Calculated properties

orthorhombic Ti4Cr4CN7 in Amm2 by GGA-PBE (remark: doubtful) → maximum site-projected spin moment 2.325 μB
rhombohedral MgFeO3 in R-3, (0001) plane strained biaxially by +1% by GGA-PBE → spin polarisation near the Fermi level -100 %, maximum site-projected spin moment 1.617 μB, ΔE vs. the undeformed cell 2.134 meV per atom, average in-plane stress (tensile positive) 3.409 GPa
monoclinic MgZn2O3 in Cm by HSE06@PBE → calculated minimum vertical band gap 3.389 eV; vs observed: MgZn2O3 (alloy, P63mc): band gap = 3.99 eV (film, optical transmission)
hcp iron, [1-100]–[11-20] shear strain: +2.25% by LDA → ⟨d_NN⟩ 2.352 Å, minimum distance from Fe to its nearest neighbors 2.352 Å, maximum distance from Fe to its first-shell neighbors 2.430 Å
trigonal MgCdZn2O4 in P3m1, (11-20) plane strained biaxially by +1% by MACE-MPA-0 (machine-learned potential) → average volume per atom 14 Å³/atom
tetragonal TaVSe5 in I4mm, external pressure of 1.5 GPa by SevenNet-l3i5 (machine-learned potential) (remark: doubtful: it relaxed to a cell whose proportions differ from the given one's by over 8%) → average volume per atom 38 Å³/atom
hexagonal Gd5Pb3Sn in P6_3/mcm by PBE+U → average volume per atom 30 Å³/atom
rhombohedral GaAlO3 in R3c, -3% axial strain in the [0001] direction by GGA-PBEsol → hole effective mass (harmonic mean over directions) 2.117 m₀, ΔE vs. the undeformed cell 9.030 meV per atom, longitudinal stress in uniaxial tension (+) or compression (−) -10.25 GPa